DFT results

r2SCAN+rVV10 gives Ge2SbTe4 [R-3m, No. 166] a net magnetic moment μ of 0.00 μB/atom.

DFT-r2SCAN predicts that CeCo2P2 [P4/nmm] has a G-modulus of 97 GPa and a Young's modulus of elasticity of 243 GPa.

DFT-r2SCAN gives the (112) surface of Tm3Pd3Ga8 [Immm] a surface energy γ of 1.36 J/m^2.

DFT-r2SCAN predicts that Ba5In3HfTa3O18 [P-1, No. 2] has a volume of 14.2 Å^3/atom.

DFT-HSE06 gives PbZn2GeO6 [R3, No. 146] a calculated direct band gap of 2.46 eV and a calculated band gap in the presence of spin-orbit coupling of 2.40 eV.

r2SCAN+rVV10 predicts that CaPtMoO6 [P312] has a net magnetic moment μ of 0.00 μB/atom.

PBE0 predicts that BaSrYAlO5 [Ima2, No. 46] has a net magnetic moment μ of 0.00 μB/atom.

r2SCAN+rVV10 gives InBrF2 [I41/amd] a net magnetic moment μ of 0.00 μB/atom.

r2SCAN+rVV10 predicts that Ca9(HTe)(OH)17 [R3m, No. 160] has a D_calc of 2.44 g/cm^3, a decomposition energy (negative if stable) of 44 meV atom⁻¹ and an atomization energy per atom of 4.45 eV atom⁻¹.

DFT-PBEsol gives TiSb2 (titanium diantimonide) [C2/m, No. 12] an E_form of -0.35 eV atom⁻¹.

the study of doping limits (r2SCAN+rVV10, against HSE06's band edges) gives CdRh2S4 [Fd-3m] a p-type pinning level E_pin − E_VBM of -0.09 eV and an n-type doping limit below the CBM of 0.00 eV.

DFT-r2SCAN gives KSc8Hf4C9Cl6 [C2/m, No. 12] a K0 of 66 GPa.

r2SCAN+rVV10 gives Li3Sb(OH)6Cl2 [P63mc, No. 186] a G-modulus of 21 GPa and a Young's modulus of elasticity of 53 GPa.

DFT-HSE06 gives Ag2BiBr2F3 [P-1, No. 2] an E_form of -1.45 eV atom⁻¹.

DFT-HSE06 predicts that Cd2ZnSe3 [Cc, No. 9] has a calculated energy gap of 1.72 eV. In experiments on Cd2ZnSe3 (alloy, P63mc), the band gap is 1.99 eV (295 K, photoluminescence).

r2SCAN+rVV10 gives the (010) face of Y3Ge5Br [Cmcm, No. 63] a work function Φ of 3.31 eV.

r2SCAN+rVV10 predicts that the (001) surface of K2Ba6Ge4Te5 [C2] has a surface energy γ of 0.43 J/m^2.

r2SCAN+rVV10 gives Pb4Sn11MoTe16 [I4/mmm] (remark: the magnetic order is undecided) a net magnetic moment μ of 0.12 μB/atom.

DFT-r2SCAN predicts that Mo3Ge2Si4 [Fmmm, No. 69] has a K0 of 204 GPa.

DFT-r2SCAN predicts that the (12-32) face of Pb4HfTi3O12 [R3m, No. 160] has a surface energy γ of 0.99 J/m^2.

DFT-r2SCAN predicts that NaLiRh5Au5In20 [Cm, No. 8] has a D_calc of 9.30 g/cm^3, a decomposition energy (negative if stable) of 34 meV atom⁻¹, an atomization energy per atom of 3.33 eV atom⁻¹ and a DOS at the Fermi level of 0.41 per eV per atom.

r2SCAN+rVV10 gives BaSb2Te4 [P63mc, No. 186] an E_form of -0.60 eV atom⁻¹.

r2SCAN+rVV10 predicts that Cs2K2Ni3F10 [I4/mmm, No. 139] has a volume of 14.7 Å^3/atom.

DFT-r2SCAN gives BaPaW2N6 [P4/mmm, No. 123] a net magnetic moment μ of 0.00 μB/atom.